Calculated properties

At the PBE level, InGaPAs (R3m) (-1% biaxial strain in the (0001) plane) shows an a of 4.100 Å, a c-axis lattice parameter of 20.38 Å, a density of 4.878 g cm⁻³, an average nearest-neighbour interatomic distance of 2.451 Å, a shortest Ga nearest-neighbour distance of 2.380 Å and a maximum distance from Ga to its first-shell neighbors of 2.505 Å.
At the WC level, double perovskite strontium zinc tungstate (P2_1/c) (+1.5% biaxial strain in the (001) plane) shows a strain energy of 3.637 meV per atom and an average in-plane stress (σxx + σyy)/2 (tensile > 0) of 3.092 GPa.
In experiments on PbCl2 (Pnma), the band gap is 4.86 eV (probably a direct gap, at an unstated temperature, from optical spectra, on microcrystals embedded in NaCl). According to rSCAN, cotunnite (lead(II) chloride) (Pnma) (+3.6% biaxial strain in the (010) plane, other dimensions held) has a computed minimum direct energy gap of 4.388 eV.
According to MACE-MPA-0 (machine-learned potential), SrHgPBr (Pmm2) has a mean atomic volume of 32.3 Å3/atom.
According to PBEsol, a sheet of Hf3Zr2S10 (+0.5% uniaxial strain along a shortest lattice vector) has a hole eff. mass (directional harmonic avg.) of 0.243 m₀, a strain energy of 0.198 meV per atom and a uniaxial stress (tension positive) of 0.391 N/m.
At the MACE-MPA-0+D3(BJ) (machine-learned potential) level, ordered WS0.5Se1.5 (P2/m) (-1% biaxial strain in the (001) plane) shows a mean atomic volume of 19.6 Å3/atom.
At the PBE+D3 level, HgSnCO (R3m) (remark: without LO-TO splitting) shows an ω_max(Γ) of 582 cm⁻¹.
According to PBEsol, ordered AlP0.5Sb0.5 (R3m) has an a of 4.105 Å, a c-axis lattice parameter of 20.25 Å, a density of 3.485 g cm⁻³ and an average nearest-neighbour interatomic distance of 2.450 Å.
According to AM05, KCo2In9 (P6/mmm) (-1.5% biaxial strain in the (10-10) plane) has an average DOS within approximately ±0.4 eV of the Fermi level of 0.328 states/eV per atom.
According to rev-vdW-DF2, WAg (Pm-3m) (at 4 GPa) has an average DOS within approximately ±0.2 eV of the Fermi level of 1.233 states/eV per atom and an average Fermi velocity of 3.879 10⁵ m/s.
According to HSE06@PBE, SnSi3O8 (C2) has a computed energy band gap of 5.42 eV.
At the LDA level, ScInGaN3 (Cm) shows an enthalpy of formation of -0.96 eV atom⁻¹.